When Cu3(OH)2F4 (P21/c) is measured, the volume is 10.08 Å³/atom (diffraction). We ran r2SCAN+U+rVV10 on Cu3(OH)2F4 (P21/c) and found that its cell volume per atom is 9.8 Å^3/atom.
We ran r2SCANh on ScPaSe4 (R-3m, #166) and found that its cell volume per atom is 24.8 Å^3/atom.
We ran r2SCAN+rVV10 on Hg4TeS3 (R3m) and found that its cell volume per atom is 27.7 Å^3/atom.
When Sr2RuNbO6 (P21/c, #14) is calculated with r2SCAN, the cell volume per atom is 12.6 Å^3/atom.
We ran r2SCAN+rVV10 on pseudobrookite Ga2TiO5 and found that its cell volume per atom is 11.0 Å^3/atom.
Experiment gives Sb2AsS2 (C2/m) a volume of 24.04 Å³/atom (diffraction). When Sb2AsS2 (C2/m, #12) is calculated with r2SCAN+rVV10, the cell volume per atom is 24.5 Å^3/atom.
We ran r2SCANh on In2TiO5 (Pnma, #62) and found that its cell volume per atom is 11.8 Å^3/atom.
When Sb4S3 (R-3m, #166) is calculated with r2SCAN+D4, the cell volume per atom is 26.7 Å^3/atom.
When Sc6OsSb2 (P-62m, #189) is calculated with r2SCAN, the cell volume per atom is 22.4 Å^3/atom.
We ran r2SCAN+rVV10 on MgCdSe2 (Pmn21, #31) and found that its cell volume per atom is 27.2 Å^3/atom.
When Li2HgSnTe4 (I-42m, #121) is calculated with r2SCAN, the cell volume per atom is 33.0 Å^3/atom.
We ran r2SCAN on WMo2NiB3 (Cmcm) and found that its cell volume per atom is 10.2 Å^3/atom.
When Y2MnCo2 (Immm, #71) is calculated with r2SCAN, the cell volume per atom is 18.8 Å^3/atom.
We ran r2SCAN+rVV10 on Fe4Ir (I4/m, #87) and found that its cell volume per atom is 12.3 Å^3/atom.
We ran HSE06 on SmScSe3 (Cmcm, #63) and found that its cell volume per atom is 24.1 Å^3/atom.
When Sc4Mg3Zn (P4/mmm, #123) is calculated with r2SCAN, the cell volume per atom is 22.0 Å^3/atom.